Benchmark for C9H10O4 (P-1)

Volume: calculated: r2SCAN+rVV10 8.5 Å³/atom | expt.: 8.94 Å³/atom (100 K, diffraction)